We ran evGW0 from r2SCAN on tetragonal Br$_{2}$ClNbO (No. 113) and found that its least direct gap by evGW0 is 4.21 eV.
We ran evGW0 from r2SCAN on LiSnBr3 (R3c) and found that its least direct gap by evGW0 is 5.05 eV.
Experiment gives Sr2SnO4 (Cmce) an optical gap of 4.6 eV (roughly, at an unstated temperature, by optical absorption). When tetragonal distrontium stannate (Sr$_{2}$SnO$_{4}$) (No. 138) is calculated with evGW0 from r2SCAN, the least direct gap by evGW0 is 5.47 eV.
We ran evGW0 from r2SCAN on NASICON Hf$_{2}$Na$_{4}$O$_{12}$Si$_{3}$ and found that its least direct gap by evGW0 is 7.71 eV.
When cubic CdTe$_{4}$Zn$_{3}$ (No. 215) is calculated with evGW0 from r2SCAN, the least direct gap by evGW0 is 2.40 eV.
We ran evGW0 from r2SCAN on orthorhombic dirubidium pentasulfide (Rb$_{2}$S$_{5}$) (No. 19) and found that its least direct gap by evGW0 is 3.88 eV.
We ran evGW0 from r2SCAN on monoclinic As$_{3}$Cd$_{2}$Ge$_{2}$P (No. 5) and found that its least direct gap by evGW0 is 0.73 eV.
Measurements on Ga2O3 (C2/m) find a smallest direct gap of 4.9 eV (β, ARPES). When beta-gallia is calculated with evGW0 from r2SCAN, the least direct gap by evGW0 is 5.21 eV.